Ni
functional: r2SCAN
electronic DOS in a window of about ±0.4 eV centered on the Fermi energy: 1.204 states/eV per atom
electron spin polarization in an energy window around EF: -75.81 %
max. atomic spin moment ms: 0.716 μB
observed: ordered moment = 0.62 μB (for Ni, neutron scattering)

tungsten molybdenum chromium nitride WMo2CrN4 (P-3m1), point defect In_Cr, 1 in 4
functional: LDA
electronic DOS in a window of about ±0.4 eV centered on the Fermi energy: 0.462 states/eV per atom

NbMoSe2Te2 (P3m1), Al substituting for Mo, 1 in 4
functional: PBE
electronic DOS in a window of about ±0.4 eV centered on the Fermi energy: 0.585 states/eV per atom

ordered Ta0.75Nb0.25C (P-6m2), point defect Cl_C (next to 5 Ta), 1 in 16
functional: LDA
electronic DOS in a window of about ±0.4 eV centered on the Fermi energy: 0.381 states/eV per atom

titanium niobium aluminum carbide Ti3Nb3Al2C4 (P-3m1), point defect In_Al, 25% In
functional: PBEsol
electronic DOS in a window of about ±0.4 eV centered on the Fermi energy: 0.315 states/eV per atom

Zr3TiGe4Si4 (C222)
functional: r2SCAN
electronic DOS in a window of about ±0.4 eV centered on the Fermi energy: 0.323 states/eV per atom
excess enthalpy over a mechanical mixture of F222 TiGeSi and F222 ZrGeSi: 15.87 meV/atom

ordered Hf0.5Zr0.5N (P4/mmm), under +1% of biaxial strain in the (001) plane
functional: PBEsol
electronic DOS in a window of about ±0.4 eV centered on the Fermi energy: 0.307 states/eV per atom

magnesium zinc nickel oxide MgZnNi4O8 (I-4)
functional: LDA
remark: doubtful
electronic DOS in a window of about ±0.4 eV centered on the Fermi energy: 0.590 states/eV per atom
electron spin polarization in an energy window around EF: 68.27 %
max. atomic spin moment ms: 0.692 μB